{"compound": "MnGeTe3", "space_group": "No. 148", "system": "spins ferromagnetic", "method": "r2SCAN+rVV10", "net magnetic moment [μB/atom]": 0.76}
{"compound": "WIr2", "space_group": "No. 12", "method": "AM05", "remark": "doubtful: it includes the strain energy of another functional's geometry", "formation energy [eV/atom]": -0.23}
{"compound": "HfSnPt2S8", "space_group": "No. 10", "system": "+1% biaxial strain in the (001) plane", "method": "r²SCAN", "density of states within about 0.4 eV of the Fermi level [states/eV per atom]": 0.181}
{"compound": "C22H19NOSe", "space_group": "No. 1", "system": "at 3 GPa", "method": "r2SCAN+D3(BJ)", "lattice constant a [Å]": 6.601, "lattice constant b [Å]": 7.445, "lattice constant c [Å]": 8.742, "density [g/cm³]": 1.724, "mean distance to the nearest neighbour [Å]": 1.137, "shortest distance from O to its first shell of neighbours [Å]": 1.224, "measured": "C22H19NOSe (P1): a = 6.916, b = 7.839, c = 9.235 Å (single crystal, 100 K, single-crystal X-ray diffraction, on the paper's own axes)"}
{"compound": "SrNiPb3", "space_group": "I4mm", "system": "on the lattice of SrNiGe3", "method": "r²SCAN", "mean distance to the nearest neighbour [Å]": 2.479, "mean distance from the Pb site to its first shell of neighbours [Å]": 2.336}
{"compound": "ordered Ga0.8Al0.2As", "space_group": "No. 82", "system": "+1.5% biaxial strain in the (001) plane", "method": "LDA", "lowest optical phonon at the zone centre (negative if imaginary) [cm⁻¹]": 89.92}
{"compound": "La2Pt8P", "space_group": "Amm2", "method": "PBEsol", "formation energy [eV/atom]": -0.93}
{"compound": "Rb5AgO2Se", "space_group": "P4/mmm", "system": "on the lattice of Rb5AgO2Te", "method": "GW (G0W0 from PBE)", "calculated smallest direct gap [eV]": 2.462}
{"compound": "TiRuNi3Co3", "space_group": "No. 38", "method": "PBEsol", "calculated band gap [eV]": 0.00}
{"compound": "Cr4WC4N", "space_group": "No. 166", "method": "rSCAN", "net magnetic moment [μB/atom]": 0.90}
{"compound": "Ir5Pt3Ni2", "space_group": "No. 8", "system": "Cm order with 48% unlike pairs", "method": "PBEsol", "volume [Å³/atom]": 13.7}
{"compound": "Pb2HfZrO6", "space_group": "P4/mmm", "system": "on the lattice of Pb2HfTiO6", "method": "evGW0@r2SCAN", "calculated band gap [eV]": 2.63}
{"compound": "CaIrO3-type Al2O3", "space_group": "No. 63", "system": "at 3 GPa", "method": "PBEsol", "hole mass (harmonic mean over directions) [m_e]": 1.030}
{"compound": "Fe3Ni2", "space_group": "No. 123", "method": "r²SCAN", "net magnetic moment [μB/atom]": 1.96, "measured": "Fe0.6Ni0.4 (alloy, Fm-3m): saturation moment per atom 1.673 μB (5 K, SQUID magnetometry)"}
{"compound": "BaCrO4", "space_group": "No. 88", "system": "at 10 GPa", "method": "LDA", "hole mass (harmonic mean over directions) [m_e]": 1.976}
{"compound": "InTaO4", "space_group": "No. 63", "method": "optB88-vdW", "volume [Å³/atom]": 15.1, "measured": "InTaO4 (P2/c): volume 11.98 Å³/atom (diffraction)"}
{"compound": "VPt4Si5", "space_group": "No. 156", "system": "+2.4% biaxial strain in the (0001) plane, other dimensions held", "method": "SCAN+rVV10", "density of states within about 0.2 eV of the Fermi level [states/eV per atom]": 0.325, "energy relative to the unstrained cell [meV/atom]": 22.43, "mean in-plane stress, positive in tension [GPa]": 9.337}
{"compound": "Ca3HgO", "space_group": "No. 221", "method": "r²SCAN", "formation energy [eV/atom]": -1.52}
{"compound": "Li2Al2SeTe3", "space_group": "C2", "method": "SG4", "formation energy [eV/atom]": -0.69}
{"compound": "P", "space_group": "No. 136", "method": "MGGAC", "calculated band gap [eV]": 0.00, "measured": "P (black phosphorus): band gap 0.3 eV (multilayer)"}
{"compound": "Sb2STe2", "space_group": "No. 8", "system": "at 6 GPa", "method": "r²SCAN", "remark": "doubtful: the gap is so narrow that the bands may be crossed or inverted", "calculated smallest direct gap [eV]": 0.357}
{"compound": "SrMoS3", "space_group": "No. 221", "system": "at 6 GPa", "method": "WC", "density of states within about 0.2 eV of the Fermi level [states/eV per atom]": 0.466}
{"compound": "Zn2SnPbAs2Sb2", "space_group": "No. 40", "method": "PET-OMAD-S (machine-learned potential)", "transverse speed of sound in a polycrystal [km/s]": 1.796, "elastic Debye temperature [K]": 196.0}
{"compound": "ordered AlP0.8Sb0.2", "space_group": "No. 160", "system": "+0.75% uniaxial strain along [0001]", "method": "HSE06", "volume [Å³/atom]": 22.2}
{"compound": "Ca5Ga4Sn", "space_group": "P4/mmm", "method": "r2SCAN+SOC", "remark": "doubtful: it includes the strain energy of another functional's geometry", "formation energy [eV/atom]": -0.51}
{"compound": "Hf3Si2", "space_group": "P4/mbm", "method": "r²SCAN", "density of states within about 0.2 eV of the Fermi level [states/eV per atom]": 0.631, "shear modulus (Hill average) [GPa]": 105.8, "Young's modulus (Hill average) [GPa]": 256.8, "elastic constant C11 [GPa]": 315.9, "elastic constant C12 [GPa]": 60.47, "elastic constant C13 [GPa]": 98.23}
{"compound": "Nb6WSi", "space_group": "Pm-3", "method": "HSEsol", "lowest optical phonon at the zone centre (negative if imaginary) [cm⁻¹]": 127.1}
{"compound": "WC-type ZrSe", "space_group": "No. 187", "method": "PET-OMat-S (machine-learned potential)", "elastic constant C44 [GPa]": 112.0, "Poisson's ratio (Hill average)": 0.228, "longitudinal speed of sound in a polycrystal [km/s]": 5.577, "transverse speed of sound in a polycrystal [km/s]": 3.313, "elastic Debye temperature [K]": 400.9}
{"compound": "MgTi2O4", "space_group": "Fd-3m", "system": "-3.6% biaxial strain in the (111) plane, other dimensions held", "method": "PBEsol", "density of states within about 0.4 eV of the Fermi level [states/eV per atom]": 0.520, "energy relative to the unstrained cell [meV/atom]": 39.66, "mean in-plane stress, positive in tension [GPa]": -17.30}
{"compound": "LaLuO3", "space_group": "P3m1", "method": "PBEsol", "elastic constant C13 [GPa]": 90.54, "elastic constant C33 [GPa]": 156.1, "elastic constant C44 [GPa]": 70.97, "Poisson's ratio (Hill average)": 0.390, "longitudinal speed of sound in a polycrystal [km/s]": 4.609, "transverse speed of sound in a polycrystal [km/s]": 1.956}
{"compound": "C4H10", "space_group": "P21/c", "system": "-2.4% biaxial strain in the (001) plane", "method": "rVV10", "remark": "doubtful: two programs disagree under rVV10", "hole mass (harmonic mean over directions) [m_e]": 3.068}
{"compound": "TaAs", "space_group": "No. 109", "system": "+2% uniaxial strain along [100]", "method": "optPBE-vdW", "energy relative to the unstrained cell [meV/atom]": 3.352, "uniaxial stress, positive in tension [GPa]": 3.300}